formula  symmetry  system  experimental value  functional  calculated Eg [eV]
BaINSr  P-6m2  -  -  HSE  2.42
ScNbO4 (scandium niobate)  C2/m  -  ScNbO4 (monoclinic wolframite-type, P2/c): band gap = 4.8 eV (powder, UV-vis diffuse reflectance)  MS-PBEl  3.62
Mg2Pb2SSe3  P3m1  -  -  HISS  2.05
ZnP2  P63/mmc  -  ZnP2 (black modification (type 2)): band gap = 1.6 eV (single crystal, 2 K, from C exciton series, E parallel to c)  GGA-PBEsol  0.00
Ag3Pt5  R-3m  same cell size and shape as Pt5Pd3  -  LDA  0.00
AsCa2MgP  Cmc21  +2.4% (010) biaxial strain, out-of-plane dimension fixed  -  TPSS  1.40
CdO2S2Zn3  C2  +3% (001) biaxial strain, out-of-plane dimension fixed  -  GW (G₀W₀@HSE06)  2.36
Ag8CoCu  Cmmm  same cell size and shape as CoCuPt8  -  r2SCAN+rVV10  0.00
Mg2GeO4 (magnesium orthogermanate)  Fd-3m  +3% strain applied along the [001] axis  Mg2GeO4 (spinel, Fd-3m): optical gap = 5.1 eV (film, spectroscopic ellipsometry)  HISS  6.48
CaMg2H6  P4/mmm  -  -  r²SCAN  2.88
VZr3Ti2N6  P-3m1  on the lattice of HfZr3Ti2N6  -  vdW-DF-cx  0.00
TiSnS4  P3m1  -2% biaxial strain in the (0001) plane  -  LDA  0.16